| Compound | Space group | Case | expt. | Method | Formation energy [eV/atom] |
|---|---|---|---|---|---|
| sulvanite Cu3NbTe4 | P-43m | - | - | r2SCAN+rVV10 | -0.33 |
| tetragonal LaNb₃Mo | P4/nmm, no. 129 | ISPIN = 1 | - | GGA-PBE | 0.11 |
| orthorhombic Ag₅Ga₅Te₆S₄ | C222, no. 21 | - | - | r2SCAN+rVV10 | -0.39 |
| C14 YMg₂ | P6₃/mmc, no. 194 | - | formation enthalpy -42.61 kJ/mol (calorimetry) | r²SCAN | -0.11 |
| rhombohedral LiCa₃SbO₆ | R-3c, no. 167 | - | - | r²SCAN | -2.66 |
| rhombohedral CaZn₂₅S₂₆ | R3, no. 146 | - | - | r²SCAN | -1.01 |
| cubic ScNi₃H | Pm-3m, no. 221 | - | - | r2SCAN+rVV10 | -0.35 |
| orthorhombic caesium calcium iodide | - | - | - | r2SCAN+rVV10 | -1.84 |
| orthorhombic Ca₃Mg₄Ge₄ | Immm, no. 71 | - | - | r²SCAN | -0.58 |
| monoclinic Ba₂IrPtGa₂ | P2₁/m, no. 11 | - | - | r2SCAN+rVV10 | -0.64 |
| triclinic calcium magnesium disilicate | P1, no. 1 | - | CaMgSi2O6 (diopside, C2/c): formation enthalpy -3206.2 kJ/mol (298 K) | r²SCAN | -3.14 |
| tetragonal ThAu₂Ga₂ | I4/mmm, no. 139 | - | - | GGA-PBE | -0.56 |